compound & symmetry & case & theory & remark & result & experiment \\
\hline
Sn$_{3}$ZnO$_{4}$ & R3m & at 2 GPa & rev-vdW-DF2 & - & hole mass (harmonic mean over directions) 1.302 m_e & - \\
sinoite (Si$_{2}$N$_{2}$O) & - & -2% biaxial strain in the (001) plane & PET-OMat-S (machine-learned potential) & - & volume 12 Å³/atom & unstrained Si2N2O (Cmc21): volume 11.81 Å³/atom (diffraction) \\
WS$_{3}$ & Pm$\bar{3}$m & - & DFT (PBEsol) & - & volume 25 Å³/atom & - \\
Ta$_{4}$GeC$_{3}$ & P$\bar{4}$3m & - & WC & without LO-TO splitting & highest zone-center phonon frequency 698 cm-1 & - \\
B2 CoFe & - & - & DFT (PBEsol) & - & volume 11 Å³/atom & volume 11.66 Å³/atom (diffraction) \\
InGaBN3 & Cm & - & PET-OMAD-S+D3(BJ) (machine-learned potential) & - & formation energy -0.5 eV/atom & - \\
Si$_{6}$GeC$_{5}$ & P31m & -1% biaxial strain in the (0001) plane & HSE06@PBE & - & theoretical band gap 2.2 eV & - \\
CoNiAl$_{2}$ & Cmcm & +2% biaxial strain in the (001) plane & DFT (PBE) & - & volume 12 Å³/atom & - \\
TaW$_{3}$S$_{4}$Se$_{4}$ & P3m1 & -0.5% uniaxial strain along [1-100] & PBE+D3(BJ) & - & mean transverse strain 0.087 % & - \\
Li$_{3}$In$_{2}$CoO$_{6}$ & C2/m & - & r2SCAN meta-GGA & - & formation energy -1.9 eV/atom & - \\
Hf$_{2}$Ti$_{3}$N$_{5}$ & R$\bar{3}$m & - & DFT (PBEsol) & - & lattice constant a 3.066 Å; lattice constant c 37.37 Å; density 9.341 g/cm³; mean distance to the nearest neighbour 2.156 Å; shortest distance from Hf to its first shell of neighbours 2.201 Å; longest distance from Hf to its first shell of neighbours 2.221 Å & - \\
CaFeO$_{2}$ & Cmmm & - & PET-OMat-S (machine-learned potential) & not the ground state & volume 13 Å³/atom & CaFeO2 (P4/mmm): volume 12.69 Å³/atom (diffraction) \\
TaNb$_{3}$As$_{2}$P$_{2}$ & Cm & -1% biaxial strain in the (001) plane & r2SCAN meta-GGA & - & lattice constant a 11.97 Å; lattice constant b 3.343 Å; lattice constant c 6.875 Å; density 8.442 g/cm³; mean distance to the nearest neighbour 2.546 Å; shortest distance from Ta to its first shell of neighbours 2.513 Å & - \\
W$_{4}$Se$_{5}$Te$_{3}$ & P3m1 & -1.5% uniaxial strain along [1-100] & RPBE & doubtful & mean electron effective mass 0.46 m_e & - \\
Li$_{3}$Os$_{3}$PdO$_{8}$ & R$\bar{3}$m & - & DFT (PBEsol) & - & formation energy -0.9 eV/atom & - \\
Sc$_{5}$InN$_{6}$ & Cmmm & +1% biaxial strain in the (100) plane & AM05 & doubtful: the gap is so narrow that the bands may be inverted & hole mass (harmonic mean over directions) 0.329 m_e & - \\